C6H8N2O6 (P-1): theory against experiment

Volume: calculated: r²SCAN+rVV10 8.96 Å³/atom | measured: 9.83 Å³/atom (293 K, diffraction)